Crystal; Space group; Functional; Result; observed
GeSi3O; P3; HSE06; calculated min. direct gap 1.47 eV; -
stannite Cu2CdGeSe4; I-42m; r²SCAN; calculated min. direct gap 0.16 eV; band gap 1.2 eV (α, stannite type)
Ca3GaN3; P63/m; HSE06; calculated min. direct gap 2.15 eV; -
Cs3NaCd4Te6; F222; HSE06; calculated min. direct gap 2.36 eV; -
Hg4SiTe6; P213; HSE06; calculated min. direct gap 0.45 eV; -
Ca5V3O13; P-6; HSE06; calculated min. direct gap 4.04 eV; -
Ca2LaYGa2O8; P21/m; HSE06; calculated min. direct gap 5.27 eV; -
SrGeSi5N8; Cm; HSE06; "calculated min. direct gap 4.91 eV; bandgap calculated with spin–orbit coupling (SOC) 4.63 eV; ρ_calc 3.80 g/cc; formation energy ΔE_cp relative to the most competing phases 32 meV per atom"; -
Sr10Nb6O25; P-6; HSE06; calculated min. direct gap 3.51 eV; -
Cs2ZnTe2; P-4m2; HSE06; calculated min. direct gap 1.29 eV; -
Sr2Bi2O2Se3; C2/m; HSE06; "calculated min. direct gap 1.75 eV; bandgap calculated with spin–orbit coupling (SOC) 1.22 eV"; -
In4Ga2O9; C2/c; HSE06; "calculated min. direct gap 3.09 eV; bandgap calculated with spin–orbit coupling (SOC) 2.99 eV; ρ_calc 6.82 g/cc; formation energy ΔE_cp relative to the most competing phases 25 meV per atom"; -
double perovskite Sr2AlSbO6; -; HSE06; "calculated min. direct gap 4.13 eV; bandgap calculated with spin–orbit coupling (SOC) 4.13 eV"; -
LiZnN; Pnma; HSE06; calculated min. direct gap 1.95 eV; LiZnN (F-43m): band gap 1.91 eV (at an unstated temperature)
Sr2BiI; I41/amd; HSE06; "calculated min. direct gap 1.45 eV; bandgap calculated with spin–orbit coupling (SOC) 1.07 eV"; -
Cs2PbSnTe4; P-1; HSE06; calculated min. direct gap 1.88 eV; -